First-principles data

Compound & Space group & System & Theory & Remark & Result & observed \\
\hline
OH-terminated amorphous SiO$_{2}$ (4.1 OH nm⁻²) & - & MoCl5 adsorbed on a full inhibitor layer of 1,3-dimethylimidazol-2-ylidene (bound by IMe + H* → C5H9N2*; 0.7 per nm²), 1.45 nm² supercell & transition-state theory on HSE06-D3(BJ)//r2SCAN+rVV10 & not checked against measurements; one patch of a glass that a learned potential made; the slab has a lower form; with estimated vibrations & molecular desorption activation energy from the local Arrhenius slope at 400 °C 2.28 eV; base-10 logarithm of the rate constant for desorption of the intact molecule in s⁻¹ at 250 °C -4.3; base-10 logarithm of the rate constant for desorption of the intact molecule in s⁻¹ at 400 °C 0.7; base-10 logarithm of the rate constant for desorption of the intact molecule in s⁻¹ at 550 °C 3.7 & - \\
an isolated pair of neutral Se and Ba atoms & - & lowest electronic state found, classical scattering by the repulsive part of the potential, by centre-of-mass energy & scalar-relativistic ωB97M-V & not checked against measurements & diffusion cross section at 100 eV 5.49 Å²; diffusion cross section at 300 eV 3.35 Å²; diffusion cross section at 1000 eV 1.80 Å²; diffusion cross section at 3000 eV 0.942 Å² & - \\
hexagonal CdSe & - & N replacing Se, Δμ$_{i}$ = 0 for all elements, relative to the elemental phases & r2SCAN+rVV10 with HSE06 band edges & not checked against measurements & defect formation energy at mid-gap 3.50 eV; lowest-formation-energy charge state at midgap -1 e & - \\
Ir(CH$_{2}$CHCH$_{2}$)* dissociation to Ir(CH$_{2}$CHCH)* + H* at the (211) surface of iridium & - & - & RPBE//rev-vdW-DF2 & - & barrier height from the adsorbed reactant to the transition state 0.68 eV & - \\
hydroxylated wurtzite ZnO(0001), with 5.6 bridging OH per nm² & - & reaction MoO2Cl2 → MoO2Cl* + Cl*, 1.08 nm² cell, gas at 10 Pa & transition-state theory on optB88-vdW//r2SCAN+rVV10 & r2SCAN+rVV10 missed its lab check on sticking probabilities; a higher saddle may lie on the way; a lower path may exist; includes a rearrangement of the surface; other bonds change too; the polar slab has an unscreened field & activation energy for reaction out of the adsorbed state from the Arrhenius equation at 250 °C 0.20 eV; log10 of the rate constant from the adsorbed state in s⁻¹ at 250 °C 10.8; lg(r$_{f}$ / s⁻¹) per site, reverse reaction excluded, T = 250 °C 4.2 & - \\
an adlayer of CN on Al-terminated θ-CuAl2(001) & - & 1.46 nm² cell & optB88-vdW//rev-vdW-DF2 & not checked against measurements; the surface itself rearranges; lies above a mixture of thinner and denser layers in rev-vdW-DF2 & ΔE$_{f}$ per adsorbate at θ = 5.5 nm⁻² (ref. CH$_{4}$(g), NH$_{3}$(g), H$_{2}$(g)) 2.07 eV; ΔE$_{f}$ per adsorbate at θ = 8.2 nm⁻² (ref. CH$_{4}$(g), NH$_{3}$(g), H$_{2}$(g)) 2.18 eV & - \\
reaction between surface-bound HI and O that leaves OH and I adsorbed on an IrSi(011) surface terminated by silicon (axis lengths b < a < c) & - & - & optB88-vdW//rev-vdW-DF2 & the same calculation in rev-vdW-DF2 missed its lab check & E$_{a}$ relative to separately adsorbed reactants 0.14 eV & - \\
In-Zn-O in the amorphous phase (In:Zn at. ratio 1:1) & - & Zn atom (bonded to 5 O at 1.98 to 2.32 Å), non-defective cell, melt-quench realization 1 & LAK on r2SCAN geometries & such values missed their lab check; a learned potential made the glass & C_Q (e²qQ/h) of ⁶⁷Zn 35.2 MHz & - \\
oxygen vacancy in amorphous In–Ga–Zn–O (In:Ga:Zn = 4:1:1) & - & N = 174 atoms, sample 5 & DFT (r2SCAN) & a learned potential made the glass; not checked against measurements & all-O-site mean energy relative to the global minimum found, q = +2, each site only locally optimized 1.66 eV; SD of the energy distribution over all O sites, charge +2, each site only locally relaxed 0.60 eV & - \\
gaseous AsOBr2⁺ & - & singlet, rearranged, cation of: dibromooxoarsenic & ωB97X-D3(BJ) & - & Hirshfeld charge on As 0.71 e; Hirshfeld charge on O -0.16 e; lowest net atomic charge on Br from Hirshfeld population analysis 0.17 e; most positive Hirshfeld charge on a single Br atom 0.28 e & - \\
O dangling bond (backed by one Hf) with F in place of the O near the interface of amorphous HfO2 on monolayer WSe2 & - & at a depth of 1.3 Å in amorphous HfO$_{2}$ from interface 1 & HSE06+D3(BJ) & one site in one model; not checked against measurements & passivation reaction energy (negative if exothermic) exchanging atoms with F2 molecules and O2 molecules (Fermi level at mid-gap of monolayer WSe2) -2.89 eV & - \\
N adsorbed on Si-terminated NiSi(001) (MnP structure, one adatom per cell) & - & terminated with the top layer 0.59 Å above the next ((Ni)) layer, surface cell area 103 Å² & LAK + Boltzmann transport & the same calculation in r2SCAN missed its lab check on pure metals; the bare face reconstructs in this cell & non-specularity 1 − p of electron scattering (0 if specular) 0.710; Δρ·d per surface, thick-film limit, averaged over current directions 12.74 μΩ cm nm; resistivity increase due to surface scattering times film thickness, per surface, for thick films carrying current along [010] 18.64 μΩ cm nm; resistivity increase due to surface scattering times film thickness, per surface, for thick films carrying current along [100] 6.90 μΩ cm nm; effective diffuse-scattering area per defect 29.9 Å²; resistivity-thickness product increment from surface defects, per unit areal density (1 nm⁻²), referenced to the clean surface 5.36 μΩ cm nm & - \\
the reaction NH* → H* + N* on Si-terminated TiSi(210) (axes b < c < a) & - & - & rev-vdW-DF2 & - & d$_{TS}$(N-H), breaking bond 1.50 Å; magnitude of the TS imaginary frequency with the slab atoms held fixed 1334 cm^-1; transition-state net Bader charge of the adsorbate -1.62 e; zero-point energy correction to the forward activation energy -0.18 eV & - \\
Ta$_{2}$N & P$\bar{3}$1m, No. 162 & - & PBEsol on rescaled r2SCAN geometries & - & heat of formation -1.05 eV per atom & formation enthalpy -270.7 kJ/mol (298.15 K, combustion bomb calorimetry) \\
a-InGaZnO$_{4}$ obtained at a quenching rate of 270 K ps⁻¹ & - & Ga atom (bonded to 5 O at 1.86 to 1.98 Å), non-defective cell, melt-quench realization 5 & HSE06 on r2SCAN geometries & such values missed their lab check; a learned potential made the glass & NQCC C_Q for Ga-71 -11.5 MHz & - \\
gas-phase dissociation ZnMe(SiMe3) → Zn(SiMe3) + CH3 & - & - & r2SCAN-D4//ωB97X-D3(BJ) & not checked against measurements & bond dissociation energy (BDE) at 0 K 2.76 eV & - \\
AuAl & P2$_{1}$/m, No. 11 & Cl replacing Al, the 2e Al site whose nearest neighbor is Au at 2.59 Å, cell with β = 92° & r2SCAN + defect scattering theory & not checked against measurements; may depend on the cell's size & Tr(Δρ$_{0}$)/(3c) (c → 0) 36.3 μΩ cm per at.%; specific residual resistivity along the a axis (dilute limit) 56.4 μΩ cm per at.%; b-axis residual resistivity per atomic percent in the dilute limit 33.6 μΩ cm per at.%; out-of-plane (c-axis) residual resistivity per at.%, dilute limit 18.9 μΩ cm per at.% & - \\
gas-phase dissociative electron attachment e⁻ + SnMe2F → SnMeF⁻ + CH3 & - & - & PBE0-D3(BJ)//ωB97X-D3(BJ) & not checked against measurements & thermodynamic threshold (T = 0 K) 0.40 eV & - \\
vacuum-separated HfO$_{2}$ (001) slab containing 6 cation planes and constructed from the non-centrosymmetric orthorhombic structure (space group Pca2_1) & - & 2 HCl added per 26 Å² cell on each of the two surfaces, polar c axis, (+) and (−) faces those of the as-cut slab & r2SCAN on r2SCAN+rVV10 geometries & not checked against measurements; the film left that phase as it relaxed, and what it became depends on the search & surface excess energy per unit area relative to the parent crystal and gaseous HCl at 0 K, averaged over both sides -0.072 J/m²; excess energy over the bulk monoclinic (P21/c) polymorph and free HCl molecules at 0 K 42.0 meV per cation & - \\
aqueous species Pb(C$_{2}$H$_{2}$N$_{3}$)(H$_{2}$O)$_{3}$⁺ & - & distorted seesaw, singlet, ligand bound by 1 ring N; ligand, in any protonation state: 1,2,4-triazole & ωB97M-V/SMD//B3LYP-D4 with no outer waters & - & Pb–N(ring) Wiberg bond index 0.45; lowest Pb–O(H2O) WBI 0.21; Pb–H₂O Wiberg bond order (highest value) 0.29 & - \\
beta-Si$_{3}$N$_{4}$ (0001) with 6.0 OH and 6.0 NH groups per nm² & - & reaction Mo(CO)6 → Mo(CO)5* + CO, 1.50 nm² supercell & ωB97M-V//r2SCAN+rVV10 & not checked against measurements; the slab has a lower form & reaction energy before product desorption, relative to the separated reactants 0.26 eV; reaction energy between isolated reactants and isolated products 0.41 eV; by-product desorption energy 0.15 eV & - \\
Rh & Fm$\bar{3}$m, No. 225 & C atoms randomly occupying interstitial sites, c = 12.0/100 per lattice site & DFT-PBEsol & - & RMS atomic displacement from lattice sites 0.10 Å; largest principal strain against the perfect crystal at equal volume (in any cell, uncertain by up to 2 points) 0.2 %; average interstitial–Rh coordination number 6 & - \\
pristine Ru(0001) & - & reaction RuCp2 → C10H9Ru* + H* (by C-H scission; RuCp2 = bis(cyclopentadienyl)ruthenium) at a full inhibitor layer of bis(dimethylamino)dimethylsilane (bound by SiMe2(NMe2)2 → SiC6H17N2* + ½ H2; 1.9 per nm²), less one molecule per cell,, 1.57 nm² periodic slab, gas held at 10 Pa & transition-state theory on rev-vdW-DF2//r2SCAN+rVV10 & not checked against measurements; from a constrained structure, not a true saddle; the top may be a constrained point on the way into the layer; with estimated vibrations & activation energy for reaction out of the adsorbed state from the Arrhenius equation at 250 °C 0.33 eV; log10 of the rate constant from the adsorbed state in s⁻¹ at 250 °C 9.1; log10 k$_{r}$ (reverse reaction, k$_{r}$ in s⁻¹) at 250 °C 2.6; log10 γ (γ = reaction probability per collision) at 250 °C -0.1 & - \\
aqueous [Ba(HO2)(H2O)8]⁺ & - & capped square antiprismatic, singlet, ligand bound by 1 O, protonated at O; ligand, in any protonation state: peroxide & ωB97M-V/SMD//B3LYP-D4 with no outer waters & - & HOMO energy -8.972 eV; lowest unoccupied MO energy (orbital may be spatially diffuse) 0.301 eV; implicit solvation energy -339.3 kJ/mol; molecular dipole moment referenced to the center of mass 11.66 D & - \\